First-principles data

Li2CoP4O12 (P-1) was studied in HSE06, where its volume equals 13 Å³/atom.
Within r2SCAN, orthorhombic LaCr2Fe2Al8 (Fmmm) is found to have a volume of 16 Å³/atom.
monoclinic ordered Mg0.25Hg0.75O (C2) was studied in r2SCAN+rVV10, where its calculated least direct gap equals 1.56 eV.
monoclinic NaZnFeO3 (Cc) was studied in r2SCAN, where its formation energy equals -1.7 eV/atom.
Within HSE06, Ca2RuSbO7 (Imma) is found to have a formation energy of -2.0 eV/atom.
orthorhombic Hf2V5Ni3 (Pmma) was studied in r2SCAN, where its formation energy equals -0.2 eV/atom.
orthorhombic Cu2P2O7 (Cmcm) was studied in r2SCAN+rVV10, where its formation energy equals -1.8 eV/atom.
orthorhombic AlGe (Pmma) was studied in r2SCAN, where its density equals 4.25 g/cm³, its energy above competing phases equals 18 meV/atom, its cohesive energy equals 3.72 eV/atom and its states at Fermi level equals 0.20 per eV per atom.
Within r2SCAN+rVV10, rhombohedral Sc2Au3P4 (R-3m) is found to have a formation energy of -0.6 eV/atom.
The (100) surface plane of cubic Hf20Zr6CoC27 (Fm-3m) (spin polarisation off) was studied in r2SCAN, where its surface energy equals 1.8 J/m2.
Within r2SCAN, orthorhombic Zr5Al3C2 (Cmcm) is found to have a density of 5.38 g/cm³, an energy above competing phases of 60 meV/atom, a cohesive energy of 6.13 eV/atom and a states at Fermi level of 0.39 per eV per atom.
Within r2SCAN, CoSi (Pnma) is found to have a bulk modulus of 194 GPa. In experiments on CoSi (P213), the bulk modulus is 207 GPa.
Within r2SCAN+rVV10, trigonal Bi6Sb4Se15 (P-3) (spin polarisation off) is found to have a calculated band gap of 0.0 eV.
hexagonal DyYb (P-6m2) was studied in r2SCAN (remark: 4f moments left out), where its net magnetic moment equals 0.0 μB/atom.
orthorhombic CuCoO2 (Pca21) was studied in r2SCAN+U, where its gain of the lowest order found, collinear or not, over the try's own equals 0.0 meV per magnetic atom, its gain of a non-collinear order with the crystal held equals 0.0 meV per magnetic atom, its gain of a non-collinear order over the lowest collinear one equals 0.0 meV per magnetic atom, its gain of a non-coplanar order over the lowest flat or collinear one equals 0.0 meV per magnetic atom, its lead of the lowest order, collinear or not, over parallel spins equals 132 meV per magnetic atom and its magnetisation with spins free to turn equals 0.00 T.
Within r2SCAN, hexagonal ThFe2B2 (P6222) is found to have a largest atomic moment of 0.93 μB, a magnetisation of 0.00 T, a size of the spin polarisation at Fermi level of 0.00 % and a lead of parallel spins over the best other order of -30 meV per magnetic atom.